Calculations on perovskite-type BEuRh<sub>3</sub> with DFT-PBE yield a volume of 15 Å³ per atom. Experimentally, it has a volume of 14.69 Å³/atom (diffraction).
With PBE+U, we obtain for F<sub>6</sub>Fe<sub>2</sub>Pb in Fddd, orthorhombic a magnetic moment of 0.0 μB per atom.
With r2SCAN+U, we obtain for CrCl2 in R-3 a calculated band gap of 2.1 eV.
Calculations on Li2CoO3 in Fddd with DFT-HSE06 yield a formation energy of -1.6 eV per atom.
Calculations on TiNi8 in I4/mmm with DFT-r2SCAN yield a largest atomic moment of 0.56 μB, a magnetisation of 0.41 T, a size of the spin polarisation at Fermi level of 63 % and a lead of parallel spins over the best other order of 27 meV per magnetic atom.
Calculations on CrSe in P4/nmm with DFT-PBEsol yield a volume of 18 Å³ per atom. Measurements on CrSe (P63/mmc) find a volume of 17.69 Å³/atom (diffraction).
With r2SCAN+U fit to orders, we obtain for CoSO<sub>4</sub>·H<sub>2</sub>O in C2/c, monoclinic (transition: Néel) a mean-field Néel temperature by the fit to orders of 23 K, a Curie-Weiss temperature by the fit to orders of -21 K, a magnon bandwidth by the fit to orders of 4 meV and a magnon speed by the fit to orders of 1.8 km/s.
Calculations on F<sub>8</sub>MnNi in C2/m, monoclinic with r2SCAN+U yield a formation energy of -1.9 eV per atom.
With DFT-r2SCAN, we obtain for O<sub>7</sub>Os<sub>2</sub>Sr in Cmcm, orthorhombic a formation energy of -1.4 eV per atom.
With r2SCAN+U, we obtain for trigonal CsFeMo2O8 in P-3m1 a density of 3.78 g/cm³ and an energy above competing phases of 84 meV/atom.
With DFT-r2SCAN, we obtain for La<sub>2</sub>O<sub>6</sub>TiY in P2<sub>1</sub>/c, monoclinic a volume of 14 Å³ per atom.
Calculations on Ca<sub>2</sub>Pt<sub>2</sub>Zn in Fdd2, orthorhombic with DFT-r2SCAN yield a volume of 21 Å³ per atom.
With r2SCAN+D4, we obtain for ClH<sub>5</sub>O<sub>2</sub>Si<sub>2</sub> in P1, triclinic a magnetic moment of 0.0 μB per atom.
Calculations on KNbSe2 in P63/mmc (no spin) with DFT-r2SCAN yield a formation energy of -1.2 eV per atom.
Calculations on VNi2 in Fd-3m with DFT-r2SCAN yield a formation energy of -0.1 eV per atom.
Calculations on K3CrF6 in Fm-3m with DFT-PBEsol yield a width W of the frontier d bands of 0.13 eV, a strongest hopping in the frontier d bands of 0.015 eV and a spread of the frontier d orbitals' levels of 0.00 eV.